WC predicts that BaPdO3 (P63mc) has an energy of formation of -1.72 eV/atom.
HSE06 hybrid DFT predicts that Mg5ZnS2Te4 (No. 8) has a highest zone-centre vibration of the computed cell of 334.1 cm⁻¹ and an energy of mixing from Zn3STe2 and Mg3STe2 in the Imm2 structure of 17.97 meV/atom.
r2SCAN+rVV10 gives HfTiPt2W2 (No. 44) (in the HfTiNi2W2 lattice) a density of states within about 0.2 eV of the Fermi level of 0.816 states/eV per atom.
DFT (PBEsol) gives CaHgSe2 (No. 166) (remark: without LO-TO splitting) a top optical phonon of 180 cm-1.
SCAN0 gives ZrCoAs (No. 216) (+2.4% biaxial strain in (001), no Poisson relaxation) an energy relative to the unstrained cell of 22.80 meV/atom and a mean in-plane stress, positive in tension of 9.344 GPa.
DFT (PBEsol) predicts that CuRh3 (No. 123) has an energy of formation of 0.05 eV/atom.
r2SCAN meta-GGA gives CsRbAgSb (No. 40) (+3% biaxial strain in (001), no Poisson relaxation) an energy relative to the unstrained cell of 8.396 meV/atom and a mean in-plane stress, positive in tension of 1.030 GPa.
HSE06 hybrid DFT predicts that Ca3Ga6BiSb2 (No. 12) has a theoretical band gap of 0.00 eV.
r2SCAN+D4 predicts that TeSe2 (C2/m) (+2% uniaxial strain along [001], other dimensions held) has an energy relative to the unstrained cell of 2.351 meV/atom and a uniaxial stress, positive in tension of 1.414 GPa.
r2SCAN meta-GGA gives HfZrMoPt (No. 99) a resistivity times mean free path, ρλ (in the basal plane) of 10.81 10⁻¹⁶ Ω m² and a resistivity times mean free path, ρλ (along c) of 16.72 10⁻¹⁶ Ω m².
HSE06 hybrid DFT gives RbNaMgCl4 (No. 107) a mean electron mass of 0.42 m_e.
OFR2 predicts that Ca2Mg2SiGe5 (No. 6) (remark: doubtful: it includes the strain energy of another functional's geometry) has an energy of formation of -0.21 eV/atom.
GW (G₀W₀@r2SCAN) predicts that ClF5 (No. 36) has a theoretical band gap of 7.76 eV.
PET-OMat-S (machine-learned potential) gives ScTiCu4Al2 (No. 123) a lowest optical phonon at the zone centre (negative if imaginary) of 63.75 cm⁻¹.
HSE06 hybrid DFT gives Mg3ZrSc2Pd6 (No. 71) a density of states within about 0.4 eV of the Fermi level of 0.489 states/eV per atom.
r2SCAN meta-GGA predicts that YHfPt4Ge2 (P-6m2) has a density of 13.89 g/cm³, a mean distance to the nearest neighbour of 2.666 Å, a lattice constant a of 4.308 Å, a lattice constant c of 8.871 Å and a mean distance from the Ge site to its 6 nearest neighbours of 2.601 Å.
HSE06 hybrid DFT gives LaScMo10 (No. 139) a density of states within about 0.4 eV of the Fermi level of 0.578 states/eV per atom.
MACE-MPA-0 (machine-learned potential) gives TiWP2 (No. 164) a shear modulus (Hill average) of 138.4 GPa, a Young's modulus (Hill average) of 351.8 GPa, an elastic constant C11 of 357.3 GPa, an elastic constant C12 of 170.5 GPa, an elastic constant C13 of 201.1 GPa and an elastic constant C33 of 478.6 GPa.
r2SCAN meta-GGA predicts that MgTe (No. 225) (under an applied pressure of 2 GPa) has a lattice constant a of 5.872 Å, a density of 4.984 g/cm³, a mean distance to the nearest neighbour of 2.936 Å, a shortest distance from Mg to its first shell of neighbours of 2.936 Å, a longest distance from Mg to its first shell of neighbours of 2.936 Å and a change in volume of -3.591 %. In the lab, MgTe (wurtzite, P63mc) at ambient pressure shows a density of 3.85 g/cm³.
PET-OMAD-S (machine-learned potential) predicts that AlGaPN (No. 119) (remark: doubtful: the cell and its end members may not have kept one structure) has an energy of mixing from Ga2PN and Al2PN in the P4/mmm structure of 6.647 meV/atom.
r2SCAN meta-GGA gives w-BN (P63mc) a volume of 5.9 Å³/atom. Measurements on BN (F-43m) find a volume of 5.91 Å³/atom (diffraction).
HSE06 hybrid DFT gives Ag3AsSe4 (No. 215) (remark: doubtful) a theoretical band gap of 0.41 eV.
r2SCAN meta-GGA gives AlGa3S6 (No. 1) a volume of 22.0 Å³/atom.
r2SCAN meta-GGA predicts that Ga4AlSb5 (No. 119) has an energy of formation of -0.24 eV/atom.